| Compound | Symmetry | Case | Theory | Remark | top zone-centre optical mode [cm⁻¹] | experiment |
|---|---|---|---|---|---|---|
| B3 ZnO | - | biaxial ε∥ = +2%, (111) plane | RPBE | without LO-TO splitting | 333 | unstrained ZnO (P63mc): highest zone-centre phonon = 551.7 cm⁻¹ (single crystal, 10 K, inelastic neutron scattering) |
| TlAlPAs | R3m | - | DFT (LDA) | without LO-TO splitting | 376 | - |
| AuMn2FeO4 | Pmmm | - | MACE-MPA-0 (machine-learned potential) | without LO-TO splitting | 532 | - |
| Ge₂NCl | - | two-dimensional crystal | DFT-PBE | doubtful; without LO-TO splitting | 647 | - |
| TaNbC₂ | P4/mmm | +0.75% strain applied along the [110] axis | WC | without LO-TO splitting | 626 | - |
| AuAgTe4 | P2/c | +1.5% uniaxial strain along [010] | DFT-PBEsol | without LO-TO splitting | 170 | unstrained AuAgTe4 (P2/c): highest zone-centre phonon = 158 cm⁻¹ (300 K, polarized Raman) |
| Ge₃Si | P6₃mc | +3% [0001]/[11̄00] shear strain | PET-MAD-S 1.6 (machine-learned potential) | without LO-TO splitting | 394 | - |
| hcp Co | - | - | MEAM (force field) | without LO-TO splitting | 269 | - |
| WMo₃S₅Se₃ | Pm | +3% [010] uniaxial strain, lateral dimensions fixed | PBE+D3(BJ) | without LO-TO splitting | 431 | - |
| RuIr₂Co | C2/m | - | MACE-MPA-0 (machine-learned potential) | without LO-TO splitting | 199 | - |
| Th₂Cu | I4/mcm | - | PET-OMat-S (machine-learned potential) | without LO-TO splitting | 132 | - |
| TaW | Cmmm | +3% [100] uniaxial strain, lateral dimensions fixed | DFT-PBEsol | without LO-TO splitting | 184 | - |